DFT results

Compound & Space group & Case & lab value & Theory & Result \\
\hline
Ba$_{4}$Pb$_{2}$BiAsSb$_{2}$ & Pm, #6 & - & - & r²SCAN0 & calculated band gap E$_{g}$ 1.2 eV \\
Nb2TiMo & F-43m & - & - & SCAN & cell volume per atom 17 Å^3/atom \\
Cu3Au-type TiIr$_{3}$ & - & +1% equibiaxial strain in (111) & unstrained TiIr3 (Pm-3m): volume 14.21 Å³/atom (diffraction) & DFT-PBEsol & cell volume per atom 14 Å^3/atom \\
Fr2RbH3 & I4/mmm & -1% biaxial strain in the (100) plane & - & DFT-HSE06 & calculated band gap E$_{g}$ 3.0 eV \\